SmMnB4 (Pbam): theory against experiment

### Volume
| source | value | notes |
|---|---|---|
| PBE | 9.97 Å³/atom | calculated |
| r²SCAN | 10.16 Å³/atom | calculated |
| measured | 10.02 Å³/atom | diffraction |